DFT results

Ir4YSc (F-43m, cubic) / rVV10 / volume 18.1 Å³/atom
AlAgZr (I4mm, tetragonal) / HISS / volume 18.3 Å³/atom
CdTe (cadmium(II) telluride), biaxial ε∥ = +1%, (111) plane / WC / volume 34.3 Å³/atom [experimental value: unstrained CdTe (F-43m): volume 34.01 Å³/atom (diffraction)]
Si4Ge3Sn (Cm, monoclinic), biaxial ε∥ = -3%, (001) plane / DFT-r2SCAN / volume 22.5 Å³/atom